DFT results

formula  symmetry  case  functional  remark  result  measured
CsNa2Au3Sb2  R-3m  -  PET-OMat-S (machine-learned potential)  -  V/N 29.5 Å3/atom  -
MeCN (C2H3N)  P2_1/c  at a pressure of 1.5 GPa  r²SCAN+D3(BJ)  without LO-TO splitting  highest Γ-point phonon frequency 3139 1/cm  C2H3N (P21/c) at ambient pressure: highest zone-centre phonon = 3000 cm⁻¹ (81 K, infrared transmission)
TiIrGe  P-6m2  -  GGA-PBEsol  -  B0 212 GPa  -
CdMgSeTe  Pmn2_1  -  SCAN  -  hole conductivity effective mass (directional harmonic mean) 0.490 mₑ  -
Ag2ClI  P3m1  +1% [11-20] uniaxial strain  GFN1-xTB (tight binding)  -  E(ε) − E(0) 0.236 meV atom⁻¹; stress along the uniaxial loading direction (positive for tension) 0.237 GPa  -
C5H5ClIAs  P2_1/m  at a pressure of 1 GPa  DD-RSH-CAM  -  computed VBM–CBM gap 4.17 eV  -
V3Ta2Al  P4/mmm  -  r²SCAN+rVV10  -  V/N 15.1 Å3/atom  -
MgLa2CrO6  R-3  (0001) biaxial strain, ε∥ = +1.6%, ε⊥ = 0  PBEsol+DMFT  -  computed VBM–CBM gap 0.34 eV  -
FePt5  P4/mmm  -  r²SCAN  -  magnetization M 0.76 μB per atom  -
germania (GeO2)  I4_1/amd  -  GGA-PBEsol  -  lowest zone-centre optic mode frequency (negative when imaginary) 191.4 1/cm; mean high-frequency relative permittivity 4.038; isotropically averaged refractive index n(λ → ∞) 2.010; Δn (ne − no) 0.014  GeO2 (P42/mnm): electronic permittivity = 4.1 (in the basal plane); GeO2 (amorphous): refractive index = 1.61 (at 587.1 nm); GeO2 (hexagonal, P3121): size of the birefringence = 0.04
Li5PSe  P4/mmm  -  GGA-PBEsol  -  low-frequency dielectric constant 15.7  -
Sc2FeAlC  P4/mmm  at a pressure of 9 GPa  MACE-MPA-0 (machine-learned potential)  -  V/N 14.0 Å3/atom  -
C4H7BrINS2  Cc  -  HSE06  -  V/N 16.7 Å3/atom  volume = 14.56 Å³/atom (293 K, diffraction)
GaBiSe2  R-3m  -  LDA  without LO-TO splitting  highest Γ-point phonon frequency 142 1/cm  -
KHCl2  R-3m  -  HSE06  doubtful: it includes the strain energy of another functional's geometry  formation energy per atom -1.30 eV per atom  -
C14H18Ag2Cl4P2  C2/m  -  SCAN+rVV10  doubtful: it includes the strain energy of another functional's geometry  formation energy per atom -0.14 eV per atom  -